DFT results

MS-PBEl predicts that cubic titanium disulfide has a volume of 20.3 A^3/atom. As measured, TiS2 (C2/m) has a volume of 39.12 Å³/atom (diffraction).
DFT (r2SCAN) predicts that Y4Pt4Ga [C2/m] has a bulk modulus B of 111 GPa.
SevenNet-l3i5 (machine-learned potential) gives PdCoPt4 [Pmmm, no. 47] a Voigt–Reuss–Hill shear modulus of 71.82 GPa, a Young's modulus E in the Hill approximation of 196.0 GPa, a VRH Poisson's ratio of 0.364, a polycrystalline P-wave velocity of 4.382 km s⁻¹, an isotropic aggregate VS of 2.024 km s⁻¹ and a Debye temperature from elastic constants of 275.7 K.
PBEsol+SOC predicts that rock salt tin telluride has a calculated smallest direct gap of 0.179 eV. Measurements on it find a band gap of 0.18 eV (rock salt).
HISS gives Ni3AgSn2Sb [Cm, no. 8] (under biaxial strain of -3% in the (100) plane) a volume of 16.7 A^3/atom.
hybrid DFT (HSE06) gives TiVO3 [R3c, no. 161] a calculated smallest direct gap of 1.512 eV and a largest single-site spin moment (m_max) of 2.292 μ_B.
GFN1-xTB (tight binding) predicts that Nb15Co [Cmmm, no. 65] (uniaxial strain ∥ [010]: -1.6%) has an elastic strain energy of 1.414 meV/atom and a uniaxial stress σ (positive in tension) of -1.729 GPa.
HSE06+D3(BJ) predicts that C6H9TlF3NO [P21/c, no. 14] has an E_form of -0.56 eV per atom.
evGW@r2SCAN predicts that In3Al3As4P2 [Cm] (at 1 GPa) has a calculated smallest direct gap of 1.934 eV.
DFT (LDA) gives germanium ditelluride (GeTe2) [Pa-3, no. 205] (remark: doubtful) an electronic density of states near the Fermi level (within about 0.4 eV) of 0.457 states/eV per atom.
hybrid DFT (HSE06) predicts that Mn2Ni4PtPd [Pmmm, no. 47] (remark: doubtful: it relaxed to a cell whose proportions differ from the given one's by over 8%) has a calculated band gap of 0.00 eV.
hybrid DFT (HSE06) gives BiY2FeO6 [R3] (remark: not the ground state) a volume of 13.9 A^3/atom.
DFT (r2SCAN) gives MoCr2C [Cmcm, no. 63] a calculated band gap of 0.00 eV.
hybrid DFT (HSE06) gives CdZn2Se2Te [P3m1, no. 156] a calculated density of 5.428 g/cm^3, a mean nearest-neighbor separation of 2.554 Å, a unit-cell parameter a of 4.227 Å, a unit-cell parameter c of 20.90 Å and an avg. NN distance at the Cd site (4 neighbors) of 2.679 Å.
rVV10 gives C6H11NSe5 [P1, no. 1] a volume of 12.7 A^3/atom.
DFT (r2SCAN) predicts that Pb5S3SeTe [R3m, no. 160] has an E_form of -0.63 eV per atom.